formula & space group & functional & calculated energy band gap [eV] & experiment \\
\hline
Cu2O & Pn-3m & DFT-HSE06 & 2.03 & optical gap 2.0 eV (cuprite, cubic Pn-3m, single crystal, 300 K, Cu K-edge RIXS) \\